Calculated properties

BaSrCl4 (space group P4/mmm), (101) surface, 8.2 Å film by PBEsol+D3 => surface energy 0.32 J/m2
Heusler Co₂SnV, substitutional Ta on the vanadium site, 1-in-8 replacement by PBEsol (remark: doubtful) => density of states within about 0.4 eV of the Fermi level 0.895 states/eV per atom, spin polarisation near the Fermi level 38.98 %
monoclinic ordered AlP₀.₅As₀.₂₅Sb₀.₂₅ (space group Cm, monoclinic), (010) surface plane, 6.1-Å-thick slab by PBE => surface energy 0.71 J/m2
orthorhombic Ag₃PS₄ (space group Pmn2₁, orthorhombic) by PBEsol => volume 20.6 Å³/atom; vs measured: volume = 21.32 Å³/atom (diffraction)
rhombohedral ordered In₀.₅Ga₀.₅S₀.₅Se₀.₅ (space group R3m, rhombohedral), sheet, 2-layer by PBE0@PBE (remark: doubtful) => electron affinity 4.30 eV
rhombohedral ordered GaAs₀.₄Sb₀.₆ (space group R3m, rhombohedral), (112̄0) surface plane, 6.4-Å-thick slab by PBEsol => calculated smallest direct gap 0.442 eV
rhombohedral Ag₅CuSn₆ (space group R3̄, rhombohedral) by LAK => density of states within about 0.4 eV of the Fermi level 0.353 states/eV per atom
Hf5C2N3 (space group C2/m), B substituting for C, 1 in 6 by r2SCAN => substitution energy 1.14 eV
CuPt-ordered Ga₀.₅Al₀.₅As, (112̄0) surface plane, 8.1-Å-thick slab by PBE => calculated band gap 1.13 eV
tetragonal O₈ScSi₂Ta (space group I4̄m2, tetragonal), substitutional Sb on the Si site (site 1 of 2), 1-in-6 replacement by r2SCAN (remark: doubtful: the moment doesn't fit the electron count, so bands are partly filled on this k-mesh) => net spin moment of the cell 0.777 μB, largest spin moment on one atom 0.177 μB
CoCu₂, (001) film, thickness ~11 Å, Ru replacing the outermost Cu atoms by PBEsol => mean distance to the nearest neighbour 2.449 Å, height between the outermost atoms 8.972 Å, distance from a replaced site to the nearest atom of the rest of the film 2.451 Å
rhombohedral ordered ZnS₀.₂Se₀.₈ (space group R3m, rhombohedral), (112̄0) surface plane, 6.0-Å-thick slab by PBE => ionization energy 5.77 eV
monoclinic CGe₃Si₂Sn₂ (space group Cm, monoclinic), (010) surface plane, 5.8-Å-thick slab by PBE => surface energy 0.40 J/m2
trigonal ordered Cd₀.₇₅Zn₀.₂₅S₀.₇₅Se₀.₂₅ (space group P3m1, trigonal), neutral Se-on-S antisite defect (site 2 of 3), 32-atom host supercell, chemical potentials taken from the elemental phases by PBEsol => formation energy 0.31 eV
cubic diamond (C) by r²SCAN+D3(BJ)-ATM => volume 5.6 Å³/atom; vs measured: volume = 5.67 Å³/atom (293 K, diffraction)
cubic Ag₂O (space group Pn3̄m, cubic), (111) surface plane, 5.4-Å-thick slab by r2SCAN => ionization energy 5.40 eV
hexagonal MoS₄Ta (space group P6̄m2, hexagonal), neutral Ta vacancy, 24-atom host supercell, chemical potentials taken from the elemental phases by PBE+D3(BJ) => formation energy 5.56 eV
Cd3HgS2Se2 (space group Pmm2), I substituting for Se (next to 2 Cd and 2 Hg), 1 in 8 by PBE => calculated widest gap near the Fermi level 0.309 eV, calculated gap between filled and empty levels 0.000 eV
CoAgAl2 (space group P4mm), (110) surface, 9.0 Å film by PBE => density of states within about 0.2 eV of the Fermi level 0.620 states/eV per atom, largest spin moment on one atom 0.571 μB
monoclinic ordered Ba₀.₅Sr₀.₅Si₂ (space group P2/m, monoclinic), neutral Si vacancy (site 1 of 2), periodic cell with 24 atoms by PBEsol => density of states within about 0.4 eV of the Fermi level 0.382 states/eV per atom
trigonal AsGaIn₂P₂ (space group P3m1, trigonal), (112̄0) surface plane, 6.2-Å-thick slab by PBEsol => electron affinity 4.71 eV
trigonal ordered Ga₀.₅Al₀.₅P (space group P3m1, trigonal), (112̄0) surface plane, 5.7-Å-thick slab by PBE+D3(BJ) => electron affinity 4.54 eV
AlH3 (space group R-3c), (11-20) surface, 6.7 Å film by PBE+D3 => electron affinity 4.23 eV
pyrite-type ZnSe2 (space group Pa-3), neutral Se-on-Zn antisite, 24-atom cell by PBEsol => mean outward shift of the defect site's first shell of neighbours 0.116 Å, largest shift of a host atom 0.117 Å